Ga7AlTeSe7 (P3m1, No. 156), +1% uniaxial strain parallel to [1-100] by HSE06+D3 => volume 26.0 Å³/atom
MgInMnCl6 (P312) by PBEsol => volume 23.4 Å³/atom
hafnium titanium selenide (HfTiSe4) (P-1, No. 2) by r2SCAN+D3(BJ) => volume 23.6 Å³/atom
MgNi2 intermetallic (Fd-3m, No. 227) by LDA => volume 12.2 Å³/atom; vs experiment: MgNi2 (P63/mmc): volume 13.29 Å³/atom (diffraction)